Calculated properties

SnGeSiS6 (Cc), -3% isotropic strain within the (001) plane
functional: LAK
computed smallest direct gap: 2.543 eV

Mo2SSe3, sheet, +4% uniaxial strain along a shortest lattice vector
functional: r²SCAN
computed smallest direct gap: 1.428 eV

GaInO3 (P63/mmc)
functional: GW (G₀W₀@PBEsol)
computed smallest direct gap: 2.721 eV
experimental value: GaInO3 (β-Ga2O3 type, C2/m): band gap = 3.3 eV (approximate)

Ga4PAs3 (P-4m2), on the lattice of Al4PAs3
functional: HSE
computed smallest direct gap: 1.395 eV
experimental value: Ga4PAs3 (alloy, F-43m): band gap = 1.72 eV (film, photoluminescence)

K3RbSeTe4 (Imm2)
functional: HSE
computed smallest direct gap: 1.190 eV

YLuO3 (P3m1)
functional: GGA-PBEsol
computed smallest direct gap: 4.406 eV

InGa5P6 (Cm)
functional: GW (G₀W₀@PBE)
computed smallest direct gap: 1.845 eV

WSSe, ultrathin sheet
functional: GLLB-SC
computed smallest direct gap: 2.257 eV